{"formula": "rhombohedral vanadium tantalum niobium carbide (VTa2NbC4)", "sg": "R-3m", "case": "Nb-site W, 1 in every 4 substituted", "xc": "r2SCAN", "average DOS within approximately ±0.4 eV of the Fermi level [states/eV per atom]": 0.370}
{"formula": "tetragonal tin germanide (Sn2Ge3)", "sg": "I4_1", "case": "neutral Ge vacancy (next to 2 Ge and 2 Sn), Sn-rich limit, 30-atom supercell", "xc": "PBEsol", "defect formation energy [eV]": 1.42}
{"formula": "tetragonal Mg-Ag-Al compound Mg6AgAl", "sg": "I4/mmm", "xc": "PBEsol", "ΔEf [eV atom⁻¹]": -0.03}
{"formula": "tetragonal Pt-Pd-Ni compound PtPd4Ni4", "sg": "I4/mmm", "case": "(110) facet, 11.3-Å-thick slab", "xc": "PBEsol", "work function [eV]": 5.11}
{"formula": "tetragonal Ti-Pd compound TiPd3", "sg": "I4/mmm", "experiment": "TiPd3 (Pm-3m): volume = 13.94 Å³/atom (diffraction)", "xc": "PBEsol", "mean atomic volume [A^3/atom]": 14.5}
{"formula": "rhombohedral Mg-Pd-Ag compound Mg4PdAg2", "sg": "R-3m", "case": "Ag-site Cd, 1 in every 8 substituted", "xc": "PBEsol", "average DOS within approximately ±0.4 eV of the Fermi level [states/eV per atom]": 0.320}
{"formula": "Fe3Co3PdNi9", "sg": "Pm", "case": "neutral Co vacancy (next to 1 Co, 2 Fe, 7 Ni and 2 Pd), 32-atom cell, from the pure elements", "xc": "r2SCAN", "defect formation energy [eV]": 1.26}
{"formula": "tetragonal Ta-Nb-Mo compound Ta2NbMo3", "sg": "P4/mmm", "case": "(110) facet, 9.0-Å-thick slab", "xc": "HSE06", "remark": "doubtful: it includes the strain energy of another functional's geometry", "specific surface energy [J m⁻²]": 2.92}
{"formula": "tetragonal V-Cr-Fe compound VCrFe", "sg": "P4/nmm", "xc": "PET-OMat-S (machine-learned potential)", "lowest optical-branch frequency at the BZ center (negative for an imaginary mode) [cm^-1]": 129.1}
{"formula": "tetragonal Au-Ag-Sn-Bi compound Au2Ag2SnBi", "sg": "I4mm", "case": "(100) facet, 8.3-Å-thick slab", "xc": "SG4", "theoretical VBM–CBM gap [eV]": 0.00}
{"formula": "HfNi11P", "sg": "C2/m", "case": "neutral Ni vacancy (next to 10 Ni), 26-atom cell", "xc": "HSE06", "remark": "doubtful: the cells may be in different spin or electronic states, so their differences needn't come from the stated change", "average DOS within approximately ±0.4 eV of the Fermi level [states/eV per atom]": 0.277, "spin polarisation in the vicinity of the Fermi level [%]": -4.38, "total spin magnetic moment of the cell [Bohr magnetons]": 14.21, "highest spin magnetic moment among all atomic sites [Bohr magnetons]": 1.042}
{"formula": "tetragonal lanthanum zinc silicide (LaZnSi)", "sg": "I-4m2", "case": "(100) facet, 8.5-Å-thick slab", "xc": "r2SCAN", "specific surface energy [J m⁻²]": 1.32}